First-principles data

μ-Nb7Co6, [11-20] axis strained uniaxially by +1% / GGA-PBEsol / density of electronic states g(E) within roughly 0.4 eV on either side of the Fermi level 1.072 states/eV per atom / strain energy per atom 1.108 meV per atom / σ_uniaxial (tensile > 0) 3.049 GPa
HfZrTi2O8 (P-42m) / mBJ / threshold energy for strong absorption (10 per micrometer) 3.759 eV / reflectivity at 589 nm 17.50 % / real refractive index (589 nm) 2.438 / k (589 nm) 0.000 / real refractive index (193 nm) 2.398 / k (193 nm) 1.284
rhombohedral Sc2TiLaO6 (R3, rhombohedral) / DFT-LDA / net spin moment 0.10 μ_B/atom
tetragonal Ru2NiPtSi2 (P4/mmm, tetragonal) / optB86b-vdW / calculated bandgap energy 0.00 eV
cubic Fe2Pt (Fd-3m, cubic), moments aligned in the same direction / GGA-PBEsol / net spin moment 1.69 μ_B/atom
zircon LuVO4 / HSE06 hybrid DFT / calculated direct gap E_g,dir 4.561 eV / m_h* (harmonic average over directions) 4.775 m_0; vs expt.: band gap 3.87 eV (luminescence excitation spectra)
orthorhombic PbZn2SnSe4 (Pmmm, orthorhombic) / MVS / density of electronic states g(E) within roughly 0.2 eV on either side of the Fermi level 0.191 states/eV per atom
C40 CrSi2, +1% strain along the [0001] axis, no transverse cell relaxation / GGA-PBEsol / strain energy per atom 1.479 meV per atom / σ_uniaxial (tensile > 0) 4.188 GPa